Calculated properties

crystal & symmetry & functional & mean atomic volume [Å³/atom] & expt. \\
\hline
KYBeF6 & P21/m, No. 11 & r2SCAN & 13.1 & - \\
ordered CuIn0.5Ga0.5S2 & I-42m, No. 121 & r2SCANh & 19.8 & - \\
VSb6O12 & R-3, No. 148 & r2SCAN & 15.1 & - \\
fcc metallic rhodium & - & r2SCAN & 13.7 & volume = 13.75 Å³/atom (diffraction) \\
Y4Ir7Ga6 & Im-3m, No. 229 & r2SCAN & 17.2 & - \\
Ca3Ga2Ge4O14 & C2 & HSE06 & 12.3 & - \\
Dy4MgS7 & C2/m, No. 12 & r2SCAN+rVV10 & 22.0 & - \\
CaLaMgSbO6 & P21, No. 4 & r2SCANh & 12.2 & - \\
Sc4RuAl3 & Im-3m & r2SCAN & 18.4 & - \\
CuHg2InS4 & I-42m & r2SCAN & 23.5 & - \\
HfCrB4 & P6/mmm, No. 191 & r2SCAN & 8.9 & - \\
TbTe & Fm-3m & r2SCAN & 29.3 & volume = 28.40 Å³/atom (diffraction) \\
Hf2N2Se & P-3m1 & r2SCAN & 14.9 & - \\
ordered Mg0.75Zn0.25Se & P-43m, No. 215 & r2SCAN & 25.4 & - \\
La2NiOsO6 & R-3, No. 148 & r2SCAN & 12.3 & - \\
CdBeS2 & Pna21, No. 33 & PBEsol & 18.6 & - \\
PtSbTe & P213 & PBEsol & 23.3 & - \\
RuIr2 & Immm, No. 71 & r2SCAN & 14.0 & - \\
Cs5Te3 & I4/m, No. 87 & r2SCAN & 49.7 & - \\
ordered CaHg0.5Cd0.5Se2 & I-42m, No. 121 & r2SCAN & 32.1 & - \\
Zn4OTe3 & P-43m & HSE06 & 23.7 & - \\
defect chalcopyrite cadmium gallium sulfide & I-4, No. 82 & r2SCAN & 22.8 & volume = 22.37 Å³/atom (diffraction) \\
Sc3Ni4Ge4 & Immm, No. 71 & r2SCAN & 14.9 & - \\
A15 Mo3Sn & - & r2SCAN & 16.5 & - \\
BeB2C2 & Pmmn, No. 59 & r2SCAN & 7.8 & - \\
PtSnO4 & I41md, No. 109 & r2SCAN & 11.5 & - \\
rhombohedral bismuth(III) telluride & - & optB86b-vdW & 34.7 & volume = 33.87 Å³/atom (diffraction) \\
Ta2Se & P4/nmm & optB86b-vdW & 18.9 & volume = 18.67 Å³/atom (diffraction) \\
Cs2Sr(CO3)2 & R-3m, No. 166 & rev-vdW-DF2 & 17.1 & - \\
Ta2Co & I4/mcm & r2SCAN & 15.3 & volume = 15.49 Å³/atom (diffraction) \\
CdTl8 & I4/mmm, No. 139 & r2SCAN & 29.0 & - \\
K2NiF4-type potassium tetrafluorocobaltate(II) & - & r2SCAN & 15.3 & - \\